Computed values

CsNaMgPb in Ama2, uniaxial ε_[001] = +1.5%, ε⊥ = 0; mTASK; calculated smallest direct gap 1.081 eV
In4SnTe4 in Pa-3; BEEF-vdW; calculated smallest direct gap 0.480 eV
LiZn2GaS4 in I-42m, -2.4% biaxial strain in the (100) plane, other dimensions held; DFT (PBEsol); calculated smallest direct gap 2.690 eV
PbCdS2 in P3m1; HSE06@PBE; calculated smallest direct gap 2.507 eV
GaSH in Amm2, fixed GaSF cell; HSEsol; calculated smallest direct gap 3.972 eV
Ba4Zr3TiO12 in P4/mmm, at 6 GPa; r2SCAN+rVV10; calculated smallest direct gap 2.451 eV
Cs2TlRhF6 in Fm-3m; hybrid DFT (HSE06); calculated smallest direct gap 4.380 eV; median energy of the optical transitions 11.87 eV
HfZr2S3Se3 in Cm; r2SCAN+rVV10; calculated smallest direct gap 1.173 eV
AgInSe2 in P42/m, +1% uniaxial strain along [100], other dimensions held; DFT (PBEsol); calculated smallest direct gap 2.468 eV [measured: unstrained AgInSe2 (chalcopyrite, I-42d): band gap 1.23 eV (100 K, optical absorption)]
Sr12Si3GeO4 in Pm; CAM-B3LYP; calculated smallest direct gap 3.151 eV
BaMg2O3 in Immm; hybrid DFT (HSE06); calculated smallest direct gap 4.942 eV; hole mass (harmonic mean over directions) 0.891 m_e
chalcopyrite zinc germanium arsenide; PBEsol0; calculated smallest direct gap 1.472 eV [measured: band gap 1.15 eV]
GaAl4P4As in R3m, fixed GaAl4P4Sb cell; mTASK; calculated smallest direct gap 2.852 eV
Na2UO4 in Pbam, +1.5% shear strain between [100] and [010]; DD-RSH-CAM; calculated smallest direct gap 6.050 eV
ε-indium monoselenide in P-6m2, +3.6% [11-20] uniaxial strain; evGW0@r2SCAN; calculated smallest direct gap 1.138 eV [measured: unstrained InSe (P-6m2): band gap 1.31 eV (4 K, near-band-edge photoluminescence peak)]
tetraindium tritelluride (In4Te3) in Pnnm, (100) plane strained biaxially by -4.5%, remaining dimensions unchanged; hybrid DFT (HSE06); calculated smallest direct gap 0.340 eV [measured: unstrained In4Te3 (Pnnm): band gap 0.48 eV]